r2SCAN gives VIr5 (Cmmm) a calculated electronic band gap of 0.0 eV. PBE0 gives IrNaTe2 (P6_3/mmc) (-1.5% (0001) biaxial strain) a calculated electronic band gap of 1.6 eV. HISS+SOC gives Al4AsNP2 (Pmm2) (+1% strain along [001], no Poisson relaxation) a calculated electronic band gap of 1.8 eV. r2SCAN predicts that As2Ca3P (P-62m) (+1.5% strain applied along the [0001] axis) (remark: doubtful: the gap is so narrow that the bands may be crossed or inverted) has a calculated electronic band gap of 0.1 eV. HSE06 gives Cd4PbSTe4 (R3m) a calculated electronic band gap of 1.2 eV. HSE06 predicts that N3TaTiV (P-6) has a calculated electronic band gap of 0.0 eV. DD-RSH-CAM gives barium thioaluminate (BaAl2S4) (I422) a calculated electronic band gap of 5.7 eV. In experiments on BaAl2S4 (cubic, Pa-3), the band gap is 4.1 eV. PBEsol+SOC gives CoO2Pd delafossite a calculated electronic band gap of 0.0 eV. Measurements on it find a band gap of 0 eV (a metal, no gap). r2SCAN+D3(BJ)-ATM predicts that Cs2CdSe2 (Ibam) has a calculated electronic band gap of 2.5 eV. SCAN predicts that NZr2 (P4_2/mnm) has a calculated electronic band gap of 0.0 eV. GLLB-SC predicts that AgCl6Cs2Rh (P-3m1) (-2% (10-10) biaxial strain) has a calculated electronic band gap of 2.7 eV. HSE06 predicts that Ba2CrSbO6 (Fm-3m) (-0.75% biaxial strain in the (111) plane) has a calculated electronic band gap of 2.8 eV. WC gives AlIrOsZr (F-43m) a calculated electronic band gap of 0.3 eV. PBEsol+SOC gives Mn3FeB4 (Pm) a calculated electronic band gap of 0.0 eV. HISS+SOC gives BaIS6Tl (P-6m2) a calculated electronic band gap of 0.0 eV. HSE06+D3(BJ) predicts that nickel(II) telluride (NiTe) (R-3m) (+2% strain applied along the [1-100] axis) has a calculated electronic band gap of 0.0 eV. GW (G0W0 from PBE) predicts that B2 MnNi has a calculated electronic band gap of 0.0 eV. As measured, MnNi (L1_0, P4/mmm) has a band gap of 0 eV (a metal, no gap). LDA+SOC gives InAlBAs3 (P3m1) a calculated electronic band gap of 0.0 eV. PBEsol predicts that BaLa2Se3 (P-3m1) ([11-20]–[0001] shear strain: +3.6%) has a calculated electronic band gap of 0.0 eV. PBEsol predicts that AuIn2Ni (P-3m1) has a calculated electronic band gap of 0.0 eV. rVV10 predicts that ClIPb (P3m1) (with the lattice vectors of CaClI) has a calculated electronic band gap of 2.3 eV. HSE06 gives AuCuSn (I4mm) a calculated electronic band gap of 0.0 eV. LDA predicts that Ge2Y (I4/mmm) has a calculated electronic band gap of 0.0 eV. Measurements on Ge2Y (Cc (tetragonal), I41/amd) find a band gap of 0 eV (a metal, no gap). PBEsol+D3(BJ) gives barium orthogermanate (Ba2GeO4) (I4/mmm) a calculated electronic band gap of 2.5 eV. HSE06 gives GeMg2P4Si (I-4) a calculated electronic band gap of 2.1 eV. HSE06 predicts that AsIn4P3 (P3m1) (+2.4% strain applied along the [0001] axis) has a calculated electronic band gap of 0.8 eV. HSE06 predicts that GeSi5Ti2V (C2) has a calculated electronic band gap of 0.0 eV. r2SCAN+D3(BJ) predicts that Cs3KH4 (Cmmm) has a calculated electronic band gap of 2.4 eV. HSEsol predicts that Hf3TiCN2 (I4mm) has a calculated electronic band gap of 0.0 eV. SCAN gives Cl3K2Tl (Immm) (+0.5% (100) biaxial strain) a calculated electronic band gap of 4.3 eV. GW (G0W0 from r2SCAN) gives Si5Sn3 (I-42m) a calculated electronic band gap of 1.0 eV. DD-r2SCANH gives AlSSe2TeTlZn (P1) a calculated electronic band gap of 1.8 eV.